[DFT-r2SCAN] Hf2SnB (R-3m): formation energy from the elements = -0.60 eV atom⁻¹
[r2SCAN+U+rVV10] Rb2TlMn2Cl7 (I4/mmm): formation energy from the elements = -1.80 eV atom⁻¹
[DFT-r2SCAN] CsCl-type LaZn (Pm-3m): formation energy from the elements = -0.33 eV atom⁻¹; vs measured: formation enthalpy -60 kJ/mol (give or take 0.053, at 298 K, by solution calorimetry in tin)
[DFT-r2SCAN] YNiGa3Ge (I4mm): formation energy from the elements = -0.53 eV atom⁻¹
[r2SCAN+U] Cu2(AsO4)Cl (P21/m): formation energy from the elements = -1.06 eV atom⁻¹
[r2SCAN+U] Cr4WF12 (I4/mmm): formation energy from the elements = -2.63 eV atom⁻¹
[DFT-r2SCAN] Ta2Rh3Pt3 (Pmmm): formation energy from the elements = -0.73 eV atom⁻¹
[r2SCAN+U] RbU3O9 (Cmmm): formation energy from the elements = -3.17 eV atom⁻¹
[DFT-r2SCAN] CuVS2 (R3m): formation energy from the elements = -0.82 eV atom⁻¹
[DFT-r2SCAN] YMgPt2P2 (P63/mmc): formation energy from the elements = -1.18 eV atom⁻¹
[r2SCAN+rVV10] Tl4SClF (P21/m): formation energy from the elements = -1.00 eV atom⁻¹
[DFT-r2SCAN] SrScAu2Ga2 (P-3m1): formation energy from the elements = -0.81 eV atom⁻¹